Computed values

## PtZnGe (111) (F-43m)
RPBE results
remark: on the Ge side of (111), next to Ge and Pt
RPBE dissociative adsorption energy of O2 (adjacent fragments): -2.01 eV

## Tb16PdP15 (Im-3m)
r2SCAN, from the elastic constants results
compressional wave speed in the polycrystal: 5.01 km/s
polycrystalline shear wave velocity vs: 3.00 km/s
ΘD (elastic): 343 K

## CdZnSe2 (P-4m2)
DFT (r2SCAN) results
Eb (hydrogenic donor): 16.0 meV
hydrogenic donor radius: 45.1 angstrom
total (electronic + ionic) dielectric constant ε0 for screening of a point charge: 9.9

## PrMnSi (P4/nmm)
DFT (r2SCAN) results
D_calc: 5.78 g cm⁻³
energy relative to the most stable decomposition products: -47 meV/atom
N(EF): 0.27 per eV per atom

## SnV4O12 (C2)
hybrid DFT (HSE06) results
theoretical minimum direct band gap: 4.34 eV
theoretical Eg (with SOC): 4.23 eV

## Cu2InBSe4 (I-4)
HSE06+D3 results
theoretical energy band gap: 1.94 eV

## scheelite-type YAsO4 (I4_1/a), Va_O^× defect, O-rich chemical potentials
hybrid DFT (HSE06) results
E_form: 2.98 eV

## TaNb8 (110) (I4/mmm)
DFT (r2SCAN) results
remark: on (110), with the saddle 0.51 eV below the gas
DFT-r2SCAN reaction barrier for H2O dissociation starting from the free molecule and clean surface: 0.00 eV

## Y3Fe2Si3 (Cmcm), compare: mixture
RPBE against the same mixture relaxed again results
RPBE formation energy with respect to the mixture of competing phases: -21 meV/atom

## V3AsTe3 (P6_3/m), double counting: following, kelvin: 600
r2SCAN+DMFT at 600 K, paramagnetic results
DMFT gap in the paramagnetic phase: 0.0 eV

## alpha-GeSe (Pnma)
r2SCAN+D4 results
net magnetic moment μ: 0.00 μB per atom

## Be36(CAsN)(CN2)35 (Fmm2)
DFT (r2SCAN) results
formation energy per atom: -0.51 eV/atom

## W5FeB18 (P3m1)
DFT (r2SCAN) results
D_calc: 8.99 g cm⁻³
energy relative to the most stable decomposition products: 77 meV/atom
atomization energy per atom: 6.70 eV/atom
N(EF): 0.15 per eV per atom

## Y3Rh3Ga8 (Immm)
DFT (r2SCAN) results
V/N: 17.8 A^3/atom

## Co11ZnGa24 (I4/mmm)
DFT (r2SCAN) results
elastic shear modulus: 64 GPa
modulus of elasticity: 165 GPa

## YAgTe2 (P-42_1m)
r2SCAN+rVV10 results
D_calc: 6.40 g cm⁻³
energy relative to the most stable decomposition products: 2 meV/atom
atomization energy per atom: 4.21 eV/atom
observed: density 6.45 g/cm³ (tetragonal, AgGdTe2 type, X-ray)

## HfTi3N (C2/m)
DFT (r2SCAN) results
D_calc: 7.19 g cm⁻³
energy relative to the most stable decomposition products: 65 meV/atom
atomization energy per atom: 5.87 eV/atom
N(EF): 0.45 per eV per atom

## Ba3Sr4O7 (R-3m)
hybrid DFT (HSE06) results
theoretical energy band gap: 4.03 eV

## Mg2Co3Si (P63/mmc)
DFT (r2SCAN) results
net magnetic moment μ: 0.02 μB per atom

## K2ZrTe3 (P2_1/c)
DFT (r2SCAN) results
D_calc: 4.12 g cm⁻³
energy relative to the most stable decomposition products: -19 meV/atom
atomization energy per atom: 3.59 eV/atom

## TlZnF3 (Pm-3m)
DFT (r2SCAN) results
K0: 87 GPa

## Ge3Te2Se (10-10) (P-3m1)
r2SCAN+rVV10 results
surface energy σ: 0.40 J/m²

## InGa2Sb3 (Cc)
r2SCAN+rVV10 results
formation energy per atom: -0.20 eV/atom

## ZnPbBiSb (01-12) (R3m)
r2SCAN+rVV10 results
surface energy σ: 0.50 J/m²

## LiSrGaN2 (C2/m)
an estimate of Ce³⁺'s light (PBEsol ΔSCF and a learned potential's force constants) results
estimated Stokes shift of the Ce³⁺ emission: 0.21 eV
predicted full width at half maximum of each of the two Ce³⁺ emission sub-bands at 300 K: 187 meV

## HfAu3 (100) (Pmmn), slab: large
RPBE results
RPBE-calculated oxygen adsorption energy ΔE_O*: -0.65 eV

## tetragonal BaO2
r2SCAN+rVV10 results
formation energy per atom: -2.17 eV/atom
observed: formation enthalpy -636.4 kJ/mol (298 K)

## CuCrP2S6 (P21/c)
hybrid DFT (HSE06) results
theoretical energy band gap: 2.31 eV

## Fe4Al (I4/m)
DFT (r2SCAN) results
theoretical energy band gap: 0.00 eV

## SrPdGa2 (Cmcm), (112) surface
DFT (r2SCAN) results
surface energy σ: 0.86 J/m²

## BiSb3Se6 (10-2) (P2_1/m)
the study of adsorption in HSE06 (starting from r2SCAN+rVV10's structures) results
ΔE_ads(CO) at the HSE06 level: -0.01 eV

## Zr15N16 (P-1), F_i defect
DFT (r2SCAN) results
binding energy of a single interstitial F atom: 1.64 eV
relaxation volume of one F interstitial: 7.9 Å³
change in total cell magnetisation on addition of one fluorine atom: 0.00 Bohr magnetons